Calculations on Nb2Ta2U [R-3m] with r²SCAN yield a calculated E_gap of 0.00 eV. With HSE06, we obtain for LiO3P [I-42d] a calculated E_gap of 7.87 eV. Calculations on GeNaP [P6_3mc] with HSE06 yield a calculated E_gap of 1.12 eV. With r²SCAN, we obtain for ClSTi [I-4m2] a calculated E_gap of 0.13 eV. Calculations on β-AgBiSe2 with HSE06 yield a calculated E_gap of 0.69 eV. When AgBiSe2 (P-3m1) is measured, the band gap is 0.6 eV (at an unstated temperature). Calculations on AgF6LiNi2 [Immm] with PBEsol yield a calculated E_gap of 1.28 eV. With HSE06, we obtain for GeK [C2/c] a calculated E_gap of 1.44 eV. Calculations on KTaWN4 [I-4] with HSE06 yield a calculated E_gap of 2.82 eV. Calculations on O4SiTh [I4_1/a] with PBE yield a calculated E_gap of 4.66 eV. With an optimally tuned hybrid, we obtain for B2BeF2O3 [R3] a calculated E_gap of 12.40 eV. With HSE06, we obtain for LaPI [P21/c] a calculated E_gap of 1.56 eV. Calculations on CaGeN2 [I-42d] with DD-RSH-CAM with spin-orbit coupling yield a calculated E_gap of 4.57 eV. With r²SCAN, we obtain for ZnPt(CN)3 [C2/m] a calculated E_gap of 1.38 eV. Calculations on AgBiTe2 [P6_3mc] with HSE06 yield a calculated E_gap of 0.94 eV. Measurements on AgBiTe2 (rocksalt (B1), Fm-3m) find a band gap of 0.3 eV. With G0W0 with spin-orbit coupling, we obtain for B2 CsI a calculated E_gap of 6.09 eV. Measurements on it find a band gap of 6.2 eV. Calculations on VMnOs4Ge2 [P4/mmm] with r²SCAN yield a calculated E_gap of 0.00 eV. Calculations on Ge5La3 [Fdd2] with r2SCAN+rVV10 yield a calculated E_gap of 0.00 eV. With PBE, we obtain for Au4Mn [Pnma] a calculated E_gap of 0.00 eV. With PBE, we obtain for SrPbO3 [Pnma] a calculated E_gap of 0.79 eV. In experiments on it, the band gap is 1.76 eV (optical). Calculations on KNbO5Ti [P2_1/m] with r²SCAN yield a calculated E_gap of 3.31 eV. Experimentally, KNbO5Ti (Pnma) has a band gap of 3.6 eV (powder). With r2SCAN+rVV10, we obtain for Ca2Mn6N6Sr [R-3] a calculated E_gap of 0.30 eV. With PBE, we obtain for NiScSi2 [Cmcm] a calculated E_gap of 0.00 eV. Calculations on CsAuSb [Cmcm] with HSEsol yield a calculated E_gap of 1.66 eV. Calculations on Br4F2HfSc [P-1] with HSE06 yield a calculated E_gap of 0.40 eV. Calculations on Zr6Ag5 [I4/mmm] with r²SCAN yield a calculated E_gap of 0.00 eV. With PBE0, we obtain for Ca4F30Nb2Zr3 [C2/m] a calculated E_gap of 7.43 eV. Calculations on Be(HCO3)(OH) [P2_1] with HSE06 yield a calculated E_gap of 7.95 eV. With HSE06, we obtain for Cl3RbY [P6_3/mmc] a calculated E_gap of 0.00 eV. With r²SCAN, we obtain for Ag2NiO2 [P-31m] a calculated E_gap of 0.00 eV. As measured, Ag2NiO2 (C2/m) has a band gap of 0 eV (a metal, no gap). With HSE06, we obtain for AgScTe2 [R-3m] a calculated E_gap of 1.03 eV. Calculations on Na4SeS [P4/mmm] with r²SCAN yield a calculated E_gap of 2.82 eV. Calculations on AuBr [Cmme] with HSE06 yield a calculated E_gap of 2.33 eV.